DFT results

FeCoPd [I4mm] | GGA-PBE | mass density: 9.435 g/cc | mean NN distance: 2.490 Å | lattice constant a: 2.812 Å | c: 9.846 Å | average Pd-site bond length (12 nearest neighbors): 2.721 Å
Sn<sub>2</sub>AsF [Pmn2<sub>1</sub>] | optB88-vdW | average electron effective mass: 0.24 m₀
Ca4GeN4 [P21/c], +3% biaxial strain in the (010) plane, other dimensions held | HSE06 | calculated direct band gap: 2.317 eV
L12 ScAl3 [Pm-3m] | GGA-PBE | DOS within ~0.2 eV of E<sub>F</sub>: 0.326 states/eV per atom | polycrystalline shear modulus in the Voigt-Reuss-Hill approximation: 68.82 GPa | modulus of elasticity (Hill average): 163.1 GPa | elastic stiffness constant C<sub>11</sub>: 175.5 GPa | elastic stiffness constant C<sub>12</sub>: 41.69 GPa | elastic stiffness constant C<sub>44</sub>: 70.13 GPa; vs expt.: shear modulus = 68.4 GPa (polycrystal, ultrasonic pulse echo), Young's modulus = 166 GPa (L1_2, 298 K)
LiCo<sub>3</sub>C [Pm-3m] | PET-OMat-S (machine-learned potential) | B<sub>0</sub>: 168 GPa
LaAgSb2 [P4/nmm] | LDA (remark: doubtful: it includes the strain energy of another functional's geometry) | heat of formation: -0.77 eV atom⁻¹
Ba<sub>2</sub>F<sub>2</sub>ClI [P4mm], -1% uniaxial strain along [110] | r²SCAN | calculated direct band gap: 4.925 eV
TiMoN<sub>2</sub> [P4/mmm] | r²SCAN | frequency of the lowest Γ-point optical mode (negative values denote imaginary frequencies): -238.9 1/cm